We ran DFT-PBEsol on tetragonal ordered CsBa$_{0.75}$Sr$_{0.25}$Bi in I-42m, #121 and found that its atomic volume is 51.7 A^3/atom.

We ran DFT-PBEsol on half-Heusler CuMgSb in F-43m, #216 and found that its atomic volume is 19.5 A^3/atom. In the lab, CuMgSb (F-43m) shows a volume of 19.55 Å³/atom (diffraction).

When tetragonal AgPd$_{2}$Mg in P4/mmm, #123 is calculated with DFT (r2SCAN), the atomic volume is 15.8 A^3/atom.

When orthorhombic Sn$_{2}$MgCaO$_{6}$ in Imm2, #44 is calculated with DFT (r2SCAN), the atomic volume is 11.9 A^3/atom.

When trigonal Mo$_{2}$C in P-3m1, #164 is calculated with SevenNet-l3i5 (machine-learned potential), the atomic volume is 12.7 A^3/atom.

When Ba4PBiO in I4mm is calculated with PET-OMAD-S (machine-learned potential), the atomic volume is 34.2 A^3/atom.

We ran rVV10 on monoclinic AlBN$_{2}$ in Pm, #6 and found that its atomic volume is 9.8 A^3/atom.

We ran DFT-PBEsol on monoclinic WNiO$_{4}$ in P2/c, #13 ((001) biaxial strain, ε = +2%) (remark: not the ground state) and found that its atomic volume is 10.6 A^3/atom. In experiments on unstrained WNiO4 (P2/c), the volume is 10.65 Å³/atom (diffraction).

We ran SCAN on orthorhombic GaMg$_{2}$Ge in Amm2, #38 and found that its atomic volume is 19.5 A^3/atom.

When MgHg3SeTe3 in R3m (-0.8% biaxial strain in the (0001) plane) is calculated with DFT (r2SCAN), the atomic volume is 33.2 A^3/atom.

When hexagonal KS in P6$_{3}$/mmc, #194 is calculated with DFT-PBEsol, the atomic volume is 29.2 A^3/atom.

We ran r²SCAN+SOC on trigonal SrAl$_{2}$SiSn in P3m1, #156 and found that its atomic volume is 25.2 A^3/atom.

When tetragonal PdPt$_{6}$Ti in P4/mmm, #123 ((001) biaxial strain, ε = +1%) is calculated with MACE-MPA-0 (machine-learned potential), the atomic volume is 15.6 A^3/atom.

When BaSrPtZn in R3m is calculated with DFT-PBEsol, the atomic volume is 33.8 A^3/atom.

When monoclinic ordered AgGaSe$_{0.5}$Te$_{1.5}$ in C2, #5 is calculated with DFT (r2SCAN), the atomic volume is 29.2 A^3/atom.

When trigonal SnPb$_{2}$S$_{2}$Te in P-3m1, #164 is calculated with WC, the atomic volume is 27.2 A^3/atom.